Computed values

1. NaTaN₂ [R3̄m], +1.5% biaxial strain in the (0001) plane: GGA-PBEsol average volume per atom 12.1 Å³ per atom
2. WSnS4 [P-6m2]: optB88-vdW average volume per atom 20.6 Å³ per atom
3. ZrTa₂C₃ [C2/m]: PET-MAD-S 1.6 (machine-learned potential) average volume per atom 11.7 Å³ per atom
4. CrFe₄ [C2/m], +3.6% uniaxial strain along [001]: MEAM (force field) average volume per atom 12.0 Å³ per atom
5. hexagonal FeGe [P6/mmm], no spin: TPSS average volume per atom 13.8 Å³ per atom; vs observed: FeGe (P213): volume 12.89 Å³/atom (diffraction)
6. ordered W₀.₅Mo₀.₅SSe [P3m1], -0.75% biaxial strain in the (0001) plane: PBE+D3(BJ) average volume per atom 18.3 Å³ per atom
7. YInAlGaO₆ [R3], +1% biaxial strain in the (0001) plane: GGA-PBEsol average volume per atom 10.8 Å³ per atom
8. Mn₄Pt₃Si [C2]: GGA-PBE average volume per atom 14.8 Å³ per atom
9. GeSi₂ [C2/m], +1.2% uniaxial strain along [100]: optB86b-vdW average volume per atom 21.5 Å³ per atom
10. HfTaNb₂N₄ [P2/m], at 5 GPa: PET-OMAD-S (machine-learned potential) average volume per atom 10.5 Å³ per atom
11. BaAg₅ [P6/mmm], -0.8% biaxial strain in the (0001) plane: PET-OMat-S (machine-learned potential) average volume per atom 23.3 Å³ per atom; vs observed: unstrained BaAg5 (P6/mmm): volume 22.42 Å³/atom (diffraction)
12. Al₃PAs₂ [Imm2]: BLYP average volume per atom 23.3 Å³ per atom
13. Rb₆AuCuO₂ [P6̄m2], +2.4% biaxial strain in the (0001) plane: GGA-PBEsol average volume per atom 34.9 Å³ per atom
14. rock-salt PbSe, +2% uniaxial strain along [110]: LDA average volume per atom 27.2 Å³ per atom; vs observed: unstrained PbSe (Fm-3m): volume 28.71 Å³/atom (diffraction)
15. monoclinic ZrO2 [P21/c], -1% uniaxial strain along [001]: rigid-ion Morse (force field) average volume per atom 11.7 Å³ per atom; vs observed: unstrained ZrO2 (P21/c): volume 11.72 Å³/atom (diffraction)
16. BN [Fmm2], -3% uniaxial strain along [010]: GFN1-xTB (tight binding) average volume per atom 9.0 Å³ per atom; vs observed: unstrained BN (F-43m): volume 5.91 Å³/atom (diffraction)
17. TiSiO4 [F-43m]: GGA-PBE average volume per atom 21.1 Å³ per atom
18. AuHO [Aem2], -0.8% biaxial strain in the (100) plane: PBE+D3(BJ) average volume per atom 12.5 Å³ per atom
19. BP [Fmm2]: rVV10 average volume per atom 17.0 Å³ per atom; vs observed: BP (F-43m): volume 11.68 Å³/atom (diffraction)
20. YMn₆Sn₆ [P6/mmm], +2.4% uniaxial strain along [0001]: SevenNet-l3i5 (machine-learned potential) average volume per atom 18.2 Å³ per atom
21. Cu₃ZnO₄ [Pmm2]: SevenNet-l3i5 (machine-learned potential) average volume per atom 11.2 Å³ per atom
22. Pb3Si3CGe5 [P3m1]: PET-OMat-S (machine-learned potential) average volume per atom 24.9 Å³ per atom
23. Sn₃SSe₅ [P3m1]: PBE+D3(BJ) average volume per atom 25.1 Å³ per atom
24. AuTaN₂ [R3̄m]: GGA-PBE average volume per atom 13.6 Å³ per atom
25. Ti₄NbN₅ [R3̄m]: r²SCAN average volume per atom 9.8 Å³ per atom
26. β-Pd3Mg [Pm-3m]: GGA-PBE average volume per atom 15.6 Å³ per atom
27. CdZn₅O₆ [P3m1], at 12 GPa: GGA-PBE average volume per atom 12.1 Å³ per atom
28. TaGe [F4̄3m]: GGA-PBEsol average volume per atom 24.1 Å³ per atom
29. Ti₄CN₃ [C2/m]: GGA-PBEsol average volume per atom 9.4 Å³ per atom
30. K2ZrMoO6 [P4/mmm]: PET-OMat-S (machine-learned potential) average volume per atom 13.6 Å³ per atom
31. Cd₂CuO₃ [Immm]: GGA-PBEsol average volume per atom 12.0 Å³ per atom
32. CuV₂N₂O₁₀ [P2₁/c]: PBE+U average volume per atom 14.3 Å³ per atom